PBEsol gives GeSi5N8 (Pm) (+2.4% biaxial (010) strain at constant perpendicular cell length) an average nearest-neighbour interatomic distance of 1.773 Å, a smallest first-neighbour distance of nitrogen of 1.754 Å and a distance from nitrogen to the furthest atom in its first coordination sphere of 1.878 Å.
r2SCAN gives an atomically thin sheet of LiGaTe2 (remark: doubtful) a work function of 5.30 eV.
PBE predicts that NbMoGe2Si2 (F222) (-0.75% uniaxial strain along [100]) has a cell volume per atom of 15.1 Å^3/atom.
rVV10 predicts that HfSi3C2Ge2 (P3m1) has an E_f of 0.18 eV/atom.
PET-OMat-S (machine-learned potential) predicts that Ca2HfPtO6 (C2/m) has a lowest q = 0 optical phonon frequency ν_opt (minus sign if imaginary) of 69.53 cm-1.
PET-OMAD-S (machine-learned potential) gives Li5In4 (P-3m1) (+1.6% uniaxial strain parallel to [11-20]) a cell volume per atom of 19.0 Å^3/atom.
PBEsol+SOC predicts that LiAlPCl (R3m) (cell parameters taken from LiAlPBr) has a calculated electronic band gap of 0.00 eV.
PET-OMat-S (machine-learned potential) predicts that Re2HgGa (P4/mmm) has a cell volume per atom of 16.5 Å^3/atom.
PBEsol+D3(BJ) gives alpha-Ge a cell volume per atom of 22.4 Å^3/atom. Measurements on it find a volume of 22.64 Å³/atom (298 K, diffraction).
PBE predicts that Mg2SSe (P3m1) (under 1 GPa pressure) has a cell volume per atom of 24.4 Å^3/atom.
PBE predicts that Sr2AlTaO6 (P4/mmm) (remark: doubtful) has a mh* (harmonic average over directions) of 1.264 m₀.
PBEsol gives K2TaNbO6 (Pm) a cell volume per atom of 12.7 Å^3/atom.
r2SCAN predicts that Mn3As4O6F6 (I-43m) has a magnetic moment per atom of 0.26 μ_B/atom.
PBEsol gives Pb2Sn4Se3Te3 (P2/m) (under biaxial strain of -1.2% in the (001) plane) a cell volume per atom of 29.0 Å^3/atom.
HSE06@PBE gives BaSrNCl (R3m) a calculated direct band gap of 2.576 eV.
PBEsol gives Mg2Zn2S3Se (P3m1) (+1.6% biaxial strain in the (10-10) plane) a cell volume per atom of 21.9 Å^3/atom.
r2SCAN gives NbVSe5 (Cm) a D(E) averaged from about 0.2 eV below to about 0.2 eV above EF of 0.291 states/eV per atom, an electron spin polarization in an energy window around EF of 23.31 % and a maximum spin magnetic moment on a single atom of 1.207 Bohr magnetons.
LDA predicts that PtPdGe2 (P2_1/m) (remark: doubtful: it includes the strain energy of another functional's geometry) has an E_f of -0.46 eV/atom.
PBEsol gives Ag6Cu6Sn3Sb (Pmm2) (under biaxial strain of -4.5% in the (001) plane) a cell volume per atom of 16.0 Å^3/atom.
HSE06@PBE gives HfZrO4 (I4_1/a) (under biaxial strain of +3% in the (001) plane) a calculated electronic band gap of 5.67 eV.
revPBE predicts that Sn2SbVO6 (Pmm2) has a D(E) averaged from about 0.2 eV below to about 0.2 eV above EF of 0.228 states/eV per atom, an electron spin polarization in an energy window around EF of 55.71 % and a maximum spin magnetic moment on a single atom of 0.774 Bohr magnetons.
SevenNet-l3i5 (machine-learned potential) gives AsTaO4 (Cmmm) a cell volume per atom of 12.5 Å^3/atom.
PBE predicts that TiSiC2 (P3m1) (under biaxial strain of +1.2% in the (0001) plane) has a cell volume per atom of 11.9 Å^3/atom.
vdW-DF-cx predicts that MgZnO2 (P4mm) (+1.5% uniaxial strain along [001], other dimensions held) has a calculated electronic band gap of 1.92 eV. When MgZnO2 (alloy, P63mc) is measured, the band gap is 4.5 eV (film).
PBE+D3(BJ) gives Hf2Se3Te (P-3m1) a D(E) averaged from about 0.4 eV below to about 0.4 eV above EF of 0.187 states/eV per atom.
PBE+U predicts that Gd2AgGe3 (Fmmm) has a cell volume per atom of 22.0 Å^3/atom.
r2SCAN gives wurtzite GaSb (P6_3mc) (under biaxial strain of -2% in the (10-10) plane) an energy difference ΔE with respect to the unstrained lattice of 8.883 meV/atom and a mean in-plane stress σ∥ (positive = tensile) of -2.579 GPa.
PBEsol predicts that C54-TiSi2 (under biaxial strain of +2.4% in the (001) plane) has a calculated electronic band gap of 0.00 eV. Measurements on unstrained TiSi2 (Fddd) find a band gap of 0 eV (a metal, no gap).
PBEsol gives AuCu3Sn4 (P2/m) (under biaxial strain of +1.5% in the (001) plane) (remark: doubtful) an energy difference ΔE with respect to the unstrained lattice of 2.590 meV/atom.
LAK predicts that GeSi3O8 (C2) (cell parameters taken from SnSi3O8) has a calculated electronic band gap of 5.31 eV.
HSE06@PBE predicts that InGa4AlP6 (P3m1) has a calculated direct band gap of 1.664 eV.
HSE06 predicts that tetragonal HfO2 has a calculated electronic band gap of 6.30 eV. As measured, HfO2 (phase not stated) has a band gap of 5.6 eV.